* monoclinic FeCo2NiB2 in Cm: DFT (PBE) net moment 0.64 μB/atom
* monoclinic W4SeTe7 in Pm: rVV10 energy of formation -0.02 eV/atom
* trigonal WSiC2 in P3m1, neutral antisite Si on the C sublattice (SiC) (next to 1 Si and 3 W), supercell size: 32 atoms: DFT (PBE) mean outward shift of the defect site's first shell of neighbours 0.345 Å, largest shift of a host atom 0.380 Å
* C40 tantalum disilicide in P6222, (0001) slab, t_film = 11.0 Å: DFT (PBEsol) density of states within about 0.2 eV of the Fermi level 0.735 states/eV per atom
* Tl2ScAlF8 in I4/mmm: DFT (PBE) hole mass (harmonic mean over directions) 1.482 m_e
* rhombohedral manganese(II) sulfide in R-3m: DFT-LDA theoretical gap between filled and empty levels 0.052 eV
* TiSn2S6 in C2/m: PBE+D3(BJ) mean spacing of the layers 5.702 Å
* tetragonal Ti3Pt3Ge2Si in I-4m2: PET-OMat-S+D3(BJ) (machine-learned potential) volume 17.1 Å³/atom
* rhombohedral Sn2SeTe in R-3m, (11-20) slab, t_film = 8.7 Å: DFT (PBEsol) electron affinity 4.03 eV
* indium(III) phosphide, (110)-oriented slab, thickness ≈ 8 Å: HSE06@PBE theoretical band gap 1.93 eV
* WCoAl in P3112, (0001) surface, 8.5 Å film: r2SCAN meta-GGA density of states within about 0.2 eV of the Fermi level 0.612 states/eV per atom
* monoclinic BaNCSCl in P21/m, (010) slab, t_film = 4.6 Å: DFT (PBEsol) ionization energy 6.49 eV
* K2PtH4 in I4/mmm, (100) surface, 14.2 Å film: DFT (PBE) (remark: doubtful: it includes the strain energy of another functional's geometry) surface energy 0.27 J/m2
* tetragonal thorium diantimonide in P4/nmm, (100) slab, t_film = 4.4 Å: r2SCAN meta-GGA mean distance to the nearest neighbour 3.017 Å, distance between the film's outermost nuclei 3.794 Å, shortest distance between two atoms 2.949 Å
* NaScSi2O6 pyroxene, (001) slab, t_film = 7.7 Å: DFT-LDA ionization energy 5.84 eV
* Na3VO4 in I-42m, neutral V vacancy, 32-atom cell, from the pure elements: DFT (PBE) (remark: doubtful: it includes the strain energy of another functional's geometry) defect formation energy 12.98 eV
* rhombohedral Bi in R-3m, (0001) surface, 7.8 Å film: r2SCAN meta-GGA mean distance to the nearest neighbour 3.075 Å, distance between the film's outermost nuclei 5.848 Å, shortest distance between two atoms 3.075 Å
* Ni2Si in Pnma, (010) surface, 3.7 Å film: DFT (PBEsol) mean distance to the nearest neighbour 2.336 Å, distance between the film's outermost nuclei 2.307 Å, shortest distance between two atoms 2.288 Å
* monoclinic TiSn2S4Se2 in Cm: PBE+D3(BJ) lattice constant a 13.14 Å, lattice constant b 3.640 Å, lattice constant c 8.699 Å, β of the conventional cell 104.4 °
* B1 calcium telluride, (001) slab, t_film = 9.4 Å: DFT (PBEsol) surface energy 0.36 J/m2
* Ti2PbC in P63/mmc, Mg substituting for Ti, 1 in 16: DFT (PBEsol) density of states within about 0.4 eV of the Fermi level 0.472 states/eV per atom
* AuIn in P4/mmm: DFT (PBEsol) density of states within about 0.2 eV of the Fermi level 0.274 states/eV per atom, mean Fermi velocity 12.57 10⁵ m/s
* chalcopyrite Ga2PAs in I-42d, (110) surface, 13.7 Å film: HSE06@PBE theoretical band gap 1.45 eV; vs experiment: bulk Ga2PAs (alloy, F-43m): band gap 2.0 eV (300 K)
* iridarsenite (IrAs2) in P21/c: HSEsol theoretical band gap 1.50 eV; vs experiment: optical gap 1.0 eV (300 K, direct, approximate)
* rhombohedral germanium monosulfide in R3m, freestanding sheet, 3-layer slab: rev-vdW-DF2 (remark: doubtful) ionization energy 6.40 eV; vs experiment: GeS (orthorhombic layered, Pnma): ionisation energy 5.74 eV (XPS)
* rock salt lead(II) selenide: PET-OMAD-S (machine-learned potential) bulk modulus 48 GPa; vs experiment: bulk modulus 47.9 GPa (rock salt, 298 K, high-pressure neutron powder diffraction)
* tetragonal cesium hydrogen difluoride: RPBE volume 20.7 Å³/atom
* trigonal HfWC in P3m1: SevenNet-l3i5 (machine-learned potential) elastic constant C44 88.87 GPa
* trigonal Hf2TiNb3N6 in P3m1: AM05 density of states within about 0.4 eV of the Fermi level 0.321 states/eV per atom
* CuPt-type InGaP2, neutral antisite In on the P sublattice (InP) (next to 1 Ga and 3 In), supercell size: 28 atoms: DFT (PBEsol) mean outward shift of the defect site's first shell of neighbours 0.161 Å, largest shift of a host atom 0.280 Å
* GaAl2As3 in P3m1, (11-20) surface, 4.0 Å film: PET-OMAD-S+D3(BJ) (machine-learned potential) surface energy 0.89 J/m2
* rhombohedral CuTiO2 in R-3m, (11-20) slab, t_film = 8.7 Å: DFT (PBE) surface energy 0.99 J/m2